Q: What does PBE give for SnGeN2 in I-42d (at 16 GPa)?
A: The volume is 13 Å³ per atom.

Task: estimate the rSCAN result for Al4P3As in #38.
Answer: volume 21 Å³ per atom

Task: estimate the PET-OMat-S (machine-learned potential) result for AlLuSc2O6 in #187 (+1.5% uniaxial strain along [0001]).
Answer: volume 12 Å³ per atom

When unstrained CdTe (F-43m) is measured, the volume is 34.01 Å³/atom (diffraction).
Q: What does r2SCAN give for zinc-blende cadmium telluride (+2% biaxial strain in the (111) plane)?
A: The volume is 36 Å³ per atom.

Task: estimate the LDA result for Sn2Sb2Te5 in #160 (+1% biaxial strain in the (0001) plane).
Answer: volume 32 Å³ per atom

Q: What does revPBE+D3(BJ) give for SnZnPAs in #25?
A: The volume is 23 Å³ per atom.

Task: estimate the MACE-MPA-0+D3(BJ) (machine-learned potential) result for Al3InAs4 in P-43m.
Answer: volume 24 Å³ per atom

Task: estimate the r2SCAN+D3(BJ) result for WNbSe3Te in #156 (+1% uniaxial strain along [1-100]).
Answer: volume 23 Å³ per atom

Task: estimate the PBEsol result for NbTaP2 in #25 (-0.5% biaxial strain in the (010) plane).
Answer: volume 15 Å³ per atom

Experiment gives unstrained TiO2 (P42/mnm) a volume of 10.41 Å³/atom (diffraction).
Q: What does WC give for titanium dioxide in #152 (+0.5% uniaxial strain along [0001]) (remark: doubtful: the cells may differ in a second way, such as a distortion that only some of them made, so their differences needn't come from the stated change)?
A: The volume is 18 Å³ per atom.

Q: What does PBEsol give for AlScP2 in #123?
A: The volume is 17 Å³ per atom.

Q: What does PBE give for Co2VTiSi2 in #26 (+1.2% uniaxial strain along [001])?
A: The volume is 13 Å³ per atom.

Task: estimate the PBEsol result for NbTaN2 in #187.
Answer: volume 10 Å³ per atom

Q: What does MACE-MPA-0 (machine-learned potential) give for Ru3YSi2 in #191?
A: The volume is 16 Å³ per atom.

Task: estimate the PET-OMat-S (machine-learned potential) result for Co12Mo2NbTa in #187 (+1% biaxial strain in the (0001) plane).
Answer: volume 12 Å³ per atom

In experiments on YTaO4 (P2/c), the volume is 12.21 Å³/atom (diffraction).
Q: What does PBEsol give for M-yttrium tantalate?
A: The volume is 12 Å³ per atom.

When MoP (P-6m2) is measured, the volume is 14.35 Å³/atom (diffraction).
Task: estimate the PET-MAD-S 1.6 (machine-learned potential) result for molybdenum phosphide in #187.
Answer: volume 14 Å³ per atom

Q: What does PBE give for Ni2IrFe in #25 (at 3 GPa)?
A: The volume is 12 Å³ per atom.

Task: estimate the PBE result for KLiNb2S6 in R32.
Answer: volume 21 Å³ per atom

Measurements on unstrained GaPtMn (P63/mmc) find a volume of 15.08 Å³/atom (diffraction).
Task: estimate the PET-OMat-S (machine-learned potential) result for GaPtMn in #194 (-0.5% uniaxial strain along [1-100]).
Answer: volume 15 Å³ per atom

Q: What does LDA give for ZrSiC2 in R3m (+1.5% uniaxial strain along [0001])?
A: The volume is 13 Å³ per atom.

Q: What does PBEsol give for Al2IrNb in #119?
A: The volume is 15 Å³ per atom.

In experiments on ZnLa (Pm-3m), the volume is 26.37 Å³/atom (diffraction).
Q: What does PBEsol+D3(BJ) give for CsCl-type ZnLa in #221?
A: The volume is 24 Å³ per atom.

Q: What does LDA give for WMoO2S2 in P-6m2 (at 6 GPa)?
A: The volume is 13 Å³ per atom.